Simulation summary

* ZrCu2RbCl8 [P-1]: r2SCAN+U+rVV10 volume 26 Å³ per atom
* Os2GdGeSi [I4mm]: DFT (r2SCAN) volume 17 Å³ per atom
* ScBaLiBr6 [P-31c]: r2SCAN+rVV10 volume 32 Å³ per atom
* Heusler InPd2Lu: DFT (r2SCAN) volume 18 Å³ per atom
* MoSc5 [Cm]: DFT (r2SCAN) volume 23 Å³ per atom
* TlCuPO4 [C2/c]: DFT (r2SCAN) volume 15 Å³ per atom
* NpCdI6 [P-31m]: r2SCAN+rVV10 volume 41 Å³ per atom
* CeBaTl2Cl8 [Pmmm]: r2SCAN+rVV10 volume 30 Å³ per atom
* KTl2YBr6 [R3]: r2SCAN+rVV10 volume 36 Å³ per atom
* Pb3Li8 [R-3m]: DFT (r2SCAN) volume 19 Å³ per atom; vs lab value: volume 19.03 Å³/atom (diffraction)
* CuBr3 [P-1]: r2SCAN+rVV10 volume 27 Å³ per atom
* Zn11IrCa [C2/m]: DFT (r2SCAN) volume 15 Å³ per atom
* ZnY6Si2S14 [P3]: DFT (r2SCAN) volume 21 Å³ per atom
* V3CaRb2F12 [R-3m]: r2SCAN+U volume 16 Å³ per atom
* ZnAg5Sc6 [Immm]: DFT (r2SCAN) volume 20 Å³ per atom
* K2EuSi4O10F [P21/m]: DFT (r2SCAN) volume 15 Å³ per atom
* Mn2MgO4 [Cm]: r2SCAN+U volume 11 Å³ per atom; vs lab value: Mn2MgO4 (I41/amd): volume 10.88 Å³/atom (diffraction)
* HfTaCr [Imma]: DFT (r2SCAN) volume 18 Å³ per atom
* Ca5Sb4 [Cmce]: r2SCAN+rVV10 volume 30 Å³ per atom
* TlN2F [Cm]: r2SCAN+rVV10 volume 22 Å³ per atom
* Y6C3TeS2 [C2/m]: DFT (r2SCAN) volume 20 Å³ per atom
* IrRh4Ti5 [P4/mmm]: DFT (r2SCAN) volume 15 Å³ per atom
* PdNi2Te2 [C2/c]: DFT (r2SCAN) volume 18 Å³ per atom
* Ag3AmS3 [R-3]: DFT (r2SCAN) volume 22 Å³ per atom
* Au4Ag5Ca2 [Fmmm]: DFT (r2SCAN) volume 22 Å³ per atom
* V2O5H [C2/m]: r2SCAN+U volume 12 Å³ per atom
* η6-Sn4Cu5: DFT (r2SCAN) volume 17 Å³ per atom
* Nb2AgLaO7 [I-4m2]: DFT (r2SCAN) volume 15 Å³ per atom; vs lab value: Nb2AgLaO7 (I41/acd): volume 14.63 Å³/atom (diffraction)
* Ga4Ir4Ni5 [I4/m]: DFT (r2SCAN) volume 13 Å³ per atom
* Y6SbP2S3 [C2/m]: DFT (r2SCAN) volume 23 Å³ per atom
* Ca4Mg2Ag5 [Ibam]: DFT (r2SCAN) volume 24 Å³ per atom
* Y2Se3 [C2/c]: r2SCAN+rVV10 volume 28 Å³ per atom